Computed values

r2SCAN+rVV10 run on KLaSiS4 in P21 finished: volume = 25 Å³/atom
r2SCAN+D4 run on Lu2SbS3Br3 in P21/m finished: volume = 29 Å³/atom
r²SCAN run on ordered CuTe0.5S1.5 in Cc finished: volume = 20 Å³/atom
r²SCAN run on Rb2KAgO2 in Ibam finished: volume = 23 Å³/atom
r²SCAN run on BeTa2O4 in Pmn21, spin-paired calculation finished: volume = 10 Å³/atom
PBE run on SrRu3Rh3As4 in P-6m2 finished: volume = 16 Å³/atom
r²SCAN run on La2CuMnO6 in P21/c finished: volume = 12 Å³/atom
PBE run on CsBiF6 in R-3 finished: volume = 21 Å³/atom [observed: volume = 18.78 Å³/atom (diffraction)]
PBE run on CdCr2O5 in C2/c finished: volume = 12 Å³/atom
r2SCAN+rVV10 run on PbYO2Br in I4mm finished: volume = 20 Å³/atom
r2SCAN+U run on KV2O4 in Pnma finished: volume = 11 Å³/atom
HSEsol run on ordered Hg0.2Zn0.8Te in I-4 finished: volume = 29 Å³/atom
r²SCAN run on Li4HgAs2 in Pmma finished: volume = 17 Å³/atom
PBE run on UTc2Ga in P63/mmc finished: volume = 19 Å³/atom
HSEsol run on K2BaSbH in P4/mbm finished: volume = 31 Å³/atom
r²SCAN run on rock-salt lithium bromide finished: volume = 21 Å³/atom [observed: volume = 20.81 Å³/atom (diffraction)]
r²SCAN run on Ru2CrSi in Fm-3m finished: volume = 13 Å³/atom
r2SCAN+rVV10 run on TiCl3 in Immm finished: volume = 26 Å³/atom [observed: TiCl3 (R-3): volume = 24.04 Å³/atom (diffraction)]
r2SCAN+rVV10 run on Tl3BiTe3 in R3m finished: volume = 35 Å³/atom
r2SCAN+rVV10 run on Ba2CdAu2O6 in P2/m, no spin finished: volume = 18 Å³/atom
r2SCAN+rVV10 run on TiSBr in Pmmn finished: volume = 22 Å³/atom
HSE06 run on Ba2FeSbO6 in P4/mmm finished: volume = 13 Å³/atom
r2SCAN+rVV10 run on orthorhombic yttrium orthoferrite in Pnma finished: volume = 11 Å³/atom [observed: volume = 11.19 Å³/atom (diffraction)]
PBE run on PbNdO2I in Cmcm finished: volume = 24 Å³/atom
r²SCAN run on BaCd(SeO4)2 in P321 finished: volume = 16 Å³/atom
r²SCAN run on Ca2Hg3In3 in Im-3m finished: volume = 25 Å³/atom
r2SCAN+rVV10 run on NaTl4O2I in C2/c finished: volume = 26 Å³/atom
r²SCAN run on V4InAlC2 in P-6m2 finished: volume = 13 Å³/atom
r²SCAN run on Na2Ta3W6H10 in I4/mmm finished: volume = 11 Å³/atom
r²SCAN run on Cr3AlC in Pm-3m finished: volume = 12 Å³/atom
r²SCAN run on Sn2P2Se6 (tin selenohypodiphosphate) in P21/c finished: volume = 27 Å³/atom [observed: volume = 25.25 Å³/atom (diffraction)]
r²SCAN run on CaSO4 in P3121, no spin finished: volume = 13 Å³/atom [observed: CaSO4 (Cmcm): volume = 12.73 Å³/atom (diffraction)]